First-principles data

- rhombohedral ordered In0.5Ga0.5N (R-3m, rhombohedral), -2% biaxial strain in the (0001) plane: PBEsol c33 457.7 GPa, c44 115.1 GPa, energy relative to the unstrained structure 13.20 meV/atom, average in-plane stress (σxx + σyy)/2 (tensile > 0) -9.854 GPa, νH 0.274, longitudinal acoustic velocity (polycrystalline average) 6.884 km/s
- calcium oxide CaO, +3.6% biaxial strain in the (001) plane: PBE CBM effective mass 0.61 m₀ [experimental value: unstrained CaO (phase not stated): electron mass 0.5 m_e (700 K, Hall mobility)]
- cubic ordered Cs0.25K0.75Br (Pm-3m, cubic): PBEsol transverse sound velocity vt of the polycrystalline aggregate 1.524 km/s, θD^el 149.3 K
- rhombohedral rubidium lutetium sulfide RbLuS2 (R-3m, rhombohedral): PBEsol volume 25.3 Å3/atom [experimental value: volume 26.25 Å³/atom (293 K, diffraction)]
- fluorite-type SrF2, -2.4% biaxial strain in the (001) plane: PBE volume 16.5 Å3/atom [experimental value: unstrained SrF2 (Fm-3m): volume 15.54 Å³/atom (diffraction)]
- orthorhombic indium gallium nitride In2GaN3 (Immm, orthorhombic): r2SCAN computed lowest direct band-gap energy E_dir 0.964 eV
- trigonal BeZnSeTe (P3m1, trigonal), -1.5% biaxial strain in the (0001) plane: PBE computed bandgap 1.48 eV
- Au, at 3 GPa: PET-OMAD-S (machine-learned potential) bulk modulus B0 177 GPa [experimental value: Au (fcc, Fm-3m) at ambient pressure: bulk modulus 167 GPa (ultrasonic)]
- ThCr2Si2-type LaPd2As2: r2SCAN heat of formation -1.00 eV/atom
- AlInP2 (P-4m2): r2SCAN computed bandgap 1.91 eV [experimental value: In0.5Al0.5P (zincblende random alloy, F-43m): smallest direct gap 2.6 eV (film, low-temperature optical absorption)]
- trigonal Hf2CO (P-3m1, trigonal): PBEsol (remark: doubtful) unscreened plasma energy averaged over polarisation directions 3.444 eV
- A15 Mo3Si (Pm-3n, cubic): PBEsol (remark: without LO-TO splitting) top zone-centre optical mode 339 cm-1